Simulation summary

When hexagonal thallium(I) oxide (#186) is calculated with rev-vdW-DF2, the formation energy is -0.64 eV/atom. Experimentally, Tl2O (R-3m) has a formation enthalpy of -180.8 kJ/mol.
We ran r2SCAN meta-GGA on cubic Sr7Ga4Al6Ge36 (#195) and found that its magnetic moment is 0.00 μB/atom.
When monoclinic Dy6ZnTiO12 (#8) is calculated with HSE06 hybrid DFT (remark: 4f levels left out), the calculated least direct gap is 5.24 eV and the calculated band gap with spin-orbit coupling is 5.14 eV.
We ran Meep, on r²SCAN with the gap of HSE06 on CdZnS2 (R3m) and found that its wire-grid extinction ratio at 193 nm is 35.4 dB and its wire-grid transmittance at 193 nm is 16 %.
When a (001)-oriented surface of tetragonal Cu2MgGeTe4 (#121) is calculated with r²SCAN+rVV10, the surface energy is 0.45 J/m2.
We ran DD-r²SCANH with spin-orbit coupling on tetragonal HZO (#115) and found that its calculated band gap is 6.70 eV.
When HgZn10Tl (I41/amd) is calculated with r2SCAN meta-GGA, the logarithmic mean energy of the phonons that couple in r2SCAN is 8.7 meV, the London penetration depth without defects in r2SCAN is 49 nm, the coherence length without defects in r2SCAN is 1059 nm and the product of λ and the phonons' mean square energy in r2SCAN is 73 meV².
When tetragonal BiAl2Te4 (#126) is calculated with r2SCAN meta-GGA, the density is 5.28 g/cm³, the energy above competing phases is -24 meV/atom and the cohesive energy is 3.14 eV/atom.
When a (021)-oriented surface of orthorhombic Nb3W (#51) is calculated with r2SCAN meta-GGA, the surface energy is 2.73 J/m2.
We ran HSE06 hybrid DFT on CrCl2 (Pnnm) and found that its calculated band gap is 3.66 eV.
When triclinic Hf3V4O16 (#2) (no spin) is calculated with r²SCAN+U, the calculated band gap is 2.73 eV.
When Al2SiO5 (I41/amd) is calculated with GGA-PBEsol, the calculated band gap is 5.43 eV. In experiments on Al2SiO5 (Pnma), the band gap is 9.1 eV (single crystal, XPS valence edge plus core-level electron energy loss onset).